SnSi3C4 [P-43m, No. 215] by PET-MAD-S 1.6 (machine-learned potential) => V/N 12 Å^3/atom
K2IrMoO6 [P4/mmm, No. 123] by DFT-r2SCAN => V/N 12 Å^3/atom
Ir2NiRuAl4 [Cmmm, No. 65] by DFT (LDA) => V/N 13 Å^3/atom
CoNi3Si8 [C2/m, No. 12], +2% biaxial strain in the (100) plane by DFT-PBEsol => V/N 13 Å^3/atom
MoBr3 [P63/mcm, No. 193] by PBE+D3(BJ) => V/N 28 Å^3/atom; vs experiment: MoBr3 (Pmmn): volume = 28.53 Å³/atom (diffraction)
SnSbCl [P3m1, No. 156] by PET-OMAD-S (machine-learned potential) (remark: doubtful: it relaxed to a cell whose proportions differ from the given one's by over 8%) => V/N 28 Å^3/atom
PtNi3Ge4 [R3] by DFT-PBEsol => V/N 14 Å^3/atom
Co2PdNi2 [R-3m, No. 166], +2% biaxial strain in the (0001) plane by EAM (force field) => V/N 12 Å^3/atom
PtAg3Sn4 [P2/m, No. 10] by DFT (LDA) => V/N 21 Å^3/atom
cubic perovskite PbSnO3, started as Pm-3m by DFT-PBEsol => V/N 14 Å^3/atom; vs experiment: PbSnO3 (Fd-3m): volume = 15.39 Å³/atom (diffraction)
RuCo2MnNi4 [P-4m2, No. 115] by PET-OMat-S (machine-learned potential) => V/N 12 Å^3/atom
AuIn2 [Fm-3m, No. 225] by r2SCAN+D4 => V/N 23 Å^3/atom; vs experiment: volume = 22.91 Å³/atom (diffraction)
ZrTi5 [P-6m2, No. 187], +2% uniaxial strain along [11-20] by EAM (force field) => V/N 19 Å^3/atom
AlMoCo6 [P-6m2] by DFT-PBE => V/N 11 Å^3/atom
HfZr2O6 [I4/mmm, No. 139], at 12 GPa by MACE-MPA-0+D3(BJ) (machine-learned potential) => V/N 11 Å^3/atom
Cs2FBr [R-3m] by DFT-PBE => V/N 38 Å^3/atom
bismuthinite (Bi2S3), +2.4% biaxial strain in the (001) plane by PET-OMat-S+D3(BJ) (machine-learned potential) => V/N 25 Å^3/atom; vs experiment: unstrained Bi2S3 (Pnma): volume = 25.11 Å³/atom (diffraction)
TiTaW2Mo4 [P4/mmm, No. 123], +2.25% biaxial strain in the (001) plane by DFT (LDA) => V/N 16 Å^3/atom
NaH2OCl [Cmcm] by PET-OMat-S (machine-learned potential) => V/N 14 Å^3/atom
BaCaGa2Bi2 [P2/m], +2.4% uniaxial strain along [100] by PET-MAD-S 1.6 (machine-learned potential) => V/N 32 Å^3/atom
Rb [Im-3m] by DFT-PBEsol => V/N 86 Å^3/atom; vs experiment: volume = 87.10 Å³/atom (5 K, diffraction)
CdI2-type HfSe2, -1.6% uniaxial strain along [11-20] by DFT (LDA) => V/N 23 Å^3/atom
TiSn3S3Se5 [P3m1, No. 156] by DFT (LDA) => V/N 22 Å^3/atom
BaNiS2 [P4/nmm], +2% uniaxial strain along [001] by PET-MAD-S 1.6 (machine-learned potential) => V/N 22 Å^3/atom; vs experiment: unstrained BaNiS2 (P4/nmm): volume = 21.82 Å³/atom (diffraction)